Calculated properties

HfNiAg (space group I4mm) by vdW-DF-C09 => average volume per atom 15.9 Å³ per atom
nickel disilicide (NiSi<sub>2</sub>) (space group Fm-3m) by GFN1-xTB (tight binding) => average volume per atom 15.0 Å³ per atom [measured: volume = 13.17 Å³/atom (diffraction)]
ordered PdIn<sub>0.5</sub>Ga<sub>0.5</sub> (space group Fm-3m) by DFT-PBEsol => average volume per atom 15.9 Å³ per atom
BaLuO<sub>6</sub>Br (space group P312), at 3 GPa by r²SCAN+D3(BJ)-ATM => average volume per atom 15.0 Å³ per atom
AgHg<sub>2</sub>TlSe<sub>2</sub>S<sub>2</sub> (space group Cm) by DFT-PBEsol => average volume per atom 26.8 Å³ per atom
Sc<sub>2</sub>InO (space group R-3m) by DFT-r2SCAN => average volume per atom 16.8 Å³ per atom
Ba2ZrSnO6 (space group Fm-3m), at 4 GPa by optB88-vdW => average volume per atom 14.3 Å³ per atom
YHBrI (space group P6<sub>3</sub>mc) by DFT (LDA) => average volume per atom 22.6 Å³ per atom
MgS2 (space group Pa-3) by DFT-PBEsol => average volume per atom 18.6 Å³ per atom
Ta<sub>2</sub>V<sub>3</sub>Cr (space group R-3m) by DFT-HSE06 => average volume per atom 14.5 Å³ per atom
Pd3Au (space group I4/mmm), at 4 GPa by EAM (force field) => average volume per atom 15.0 Å³ per atom
FeIr<sub>7</sub> (space group Fm-3m) by r²SCAN+rVV10 (remark: not the ground state) => average volume per atom 13.9 Å³ per atom
Sc4ZrRh (space group P4/mmm) by HISS => average volume per atom 22.3 Å³ per atom
ZrTi2N (space group C2/m) by PET-MAD-S 1.6 (machine-learned potential) => average volume per atom 15.1 Å³ per atom
Rh<sub>2</sub>ZnAl (space group P4/mmm) by r²SCAN+D3(BJ) => average volume per atom 13.0 Å³ per atom
monoclinic MgGaScSe₂Te₂ (space group C2) by PET-MAD-S 1.6 (machine-learned potential) => average volume per atom 30.9 Å³ per atom
Zr3In (space group P63/mmc) by AM05 => average volume per atom 21.7 Å³ per atom [measured: Zr3In (Pm-3m): volume = 22.18 Å³/atom (diffraction)]
InSbSeTe<sub>2</sub> (space group Cm) by r²SCAN+D3(BJ) => average volume per atom 29.8 Å³ per atom
WRuIr2 (space group P4/mmm) by DFT-PBEsol => average volume per atom 14.2 Å³ per atom
K2NaIrF6 (space group Fm-3m) by DFT (LDA) => average volume per atom 13.6 Å³ per atom
Ba2BiSb2 (space group Immm) by DFT-PBEsol => average volume per atom 35.5 Å³ per atom [measured: volume = 36.55 Å³/atom (293 K, diffraction)]
AlBNP (space group Pmm2), -1.2% uniaxial strain along [001] by PET-MAD-S 1.6 (machine-learned potential) (remark: doubtful: it relaxed to a cell whose proportions differ from the given one's by over 8%) => average volume per atom 11.3 Å³ per atom
ordered In<sub>0.75</sub>Ga<sub>0.25</sub> (space group I4/mmm) by BEEF-vdW => average volume per atom 26.7 Å³ per atom
Li<sub>4</sub>CuAsBrCl (space group Imm2) by DFT-HSE06 => average volume per atom 22.4 Å³ per atom
hexagonal-diamond germanium (space group P6<sub>3</sub>/mmc), -3% uniaxial strain along [1-100] by PET-MAD-S 1.6 (machine-learned potential) => average volume per atom 22.6 Å³ per atom [measured: unstrained Ge (Fd-3m): volume = 22.63 Å³/atom (diffraction)]
AgGaGeSeS3 (space group P1) by PET-OMat-S+D3(BJ) (machine-learned potential) => average volume per atom 22.8 Å³ per atom
Bi2Sn3P6 (space group R3m) by vdW-DF2 => average volume per atom 27.0 Å³ per atom
Mg<sub>2</sub>Sc<sub>6</sub>O (space group Fm-3m) by PBEsol+U => average volume per atom 20.3 Å³ per atom
VCoSi (space group F-43m) by DFT (LDA) => average volume per atom 12.6 Å³ per atom [measured: VCoSi (Pnma): volume = 12.23 Å³/atom (293 K, diffraction)]
TiNbVBi (space group I4/mmm) by DFT-HSE06 => average volume per atom 17.9 Å³ per atom
CaMg<sub>5</sub>Se<sub>6</sub> (space group C2/m), at 8 GPa by DFT-r2SCAN => average volume per atom 19.3 Å³ per atom
Sr<sub>2</sub>CaFe<sub>3</sub>Si<sub>6</sub> (space group C2/m) by vdW-DF3-opt2 => average volume per atom 18.0 Å³ per atom